Simulation summary

* VCr2P3 (P63/mcm): r2SCAN meta-GGA largest atomic moment 2.47 μB, magnetisation 0.00 T, size of the spin polarisation at Fermi level 0.00 %
* orthorhombic FeRbO2 (P212121, orthorhombic): r2SCAN+U largest atomic moment 3.67 μB, magnetisation 0.00 T, lead of parallel spins over the best other order -327 meV per magnetic atom; vs expt.: FeRbO2 (Pbca): ordered moment 3.925 μB (for Fe, neutron powder diffraction)
* monoclinic Mn2O5P (C2/c, monoclinic): r2SCAN+U largest atomic moment 4.17 μB, magnetisation 0.00 T, lead of parallel spins over the best other order -20 meV per magnetic atom
* tetragonal AlFeCu2Se4 (I-42m, tetragonal): r2SCAN meta-GGA largest atomic moment 3.54 μB, magnetisation 0.00 T, lead of parallel spins over the best other order -78 meV per magnetic atom